Simulation summary

Calculations on BaZnF6 [R-3m] with r2SCAN yield a volume of 14.0 Å³ per atom.

Calculations on tetragonal Sc₅Mo₂ [I4/mmm] with r2SCAN yield a volume of 21.9 Å³ per atom.

With r2SCAN, we obtain for monoclinic Sr₃CaSb₂O₉ [P2₁/c] a volume of 13.7 Å³ per atom.

With r2SCAN, we obtain for tetragonal V₅ZnAl₄ [P4/mmm] a volume of 14.4 Å³ per atom.

With r2SCAN, we obtain for monoclinic KB₅O₇(OH)₂ [P2₁/c] a volume of 10.9 Å³ per atom. In experiments on KB5O7(OH)2 (P21/c), the volume is 10.90 Å³/atom (100 K, diffraction).

Calculations on Sr2Mg3Zn [R-3m] with r2SCAN yield a volume of 28.9 Å³ per atom.

With r2SCAN, we obtain for tetragonal SrCoPH [P4/nmm] a volume of 15.9 Å³ per atom.

Calculations on tetragonal TiV₂Mo₅ [I4/mmm] with r2SCAN yield a volume of 14.9 Å³ per atom.

Calculations on ZrPdCuZn [F-43m] with r2SCAN yield a volume of 15.6 Å³ per atom.

With r2SCAN+U+rVV10, we obtain for tetragonal Cs₄Mn₃Cl₁₀ [I4/mmm] a volume of 28.4 Å³ per atom.

Calculations on monoclinic SrBiBS₄ [C2/m] with r2SCAN+rVV10 yield a volume of 23.0 Å³ per atom.

Calculations on monoclinic Ba₄Au₃S [Pm] with r2SCAN yield a volume of 34.2 Å³ per atom.

Calculations on rhombohedral NiPt₂Ag [R3m] with r2SCAN yield a volume of 14.8 Å³ per atom.

Calculations on orthorhombic TiRhPdPt [Pmmm] with r2SCAN yield a volume of 14.5 Å³ per atom.

Calculations on tetragonal Cs₃ReH₈ [I4̄2m] with r2SCAN yield a volume of 17.0 Å³ per atom.

Calculations on monoclinic ZnScVO₄ [C2/m] with r2SCAN+U yield a volume of 11.2 Å³ per atom.

With r2SCAN+rVV10, we obtain for rhombohedral Rb₄LaAc₃S₈ [R3̄m] a volume of 32.0 Å³ per atom.

With r2SCAN, we obtain for Cu3Al14Se24 [Cm] a volume of 21.2 Å³ per atom.

With r2SCAN, we obtain for Ti2Mn4Zn3C3 [C2/c] a volume of 12.0 Å³ per atom.

With r2SCAN, we obtain for Ac3NpO6Cl3 [P63/m] a volume of 18.3 Å³ per atom.

Calculations on monoclinic Sr₂Ag₂US₆ [C2/m] with r2SCAN+rVV10 yield a volume of 25.9 Å³ per atom.

Calculations on monoclinic Ba₂CdUO₆ [C2/m] with r2SCAN yield a volume of 16.1 Å³ per atom.

With r2SCAN, we obtain for tetragonal Au₄Zn₅ [I4/mmm] a volume of 15.5 Å³ per atom.

Calculations on hexagonal Hf₂FeP₂ [P6₃/mmc] with r2SCAN yield a volume of 15.6 Å³ per atom.

Calculations on Ca2MgIr4Ge3 [P-4m2] with r2SCAN yield a volume of 18.1 Å³ per atom.

Calculations on Na2MgUSe4 [P2/m] with r2SCAN+rVV10 yield a volume of 24.3 Å³ per atom.

With r2SCAN, we obtain for orthorhombic BaAuZn₂ [Cmcm] a volume of 24.7 Å³ per atom.

With r2SCAN+rVV10, we obtain for cubic Cs₂LiBiCl₆ [Fm3̄m] a volume of 28.9 Å³ per atom.

With r2SCAN, we obtain for orthorhombic ordered SrSn₁.₅Ge₀.₅ [Pmm2] a volume of 31.5 Å³ per atom.

With r2SCAN+rVV10, we obtain for monoclinic CrSb₂Se₄ [C2/m] a volume of 25.5 Å³ per atom.

Calculations on tetragonal LaPd₂Ga₂ [P4/nmm] with r2SCAN yield a volume of 19.6 Å³ per atom.

With r2SCAN+rVV10, we obtain for Cs2H2Po [C2/c] a volume of 36.3 Å³ per atom.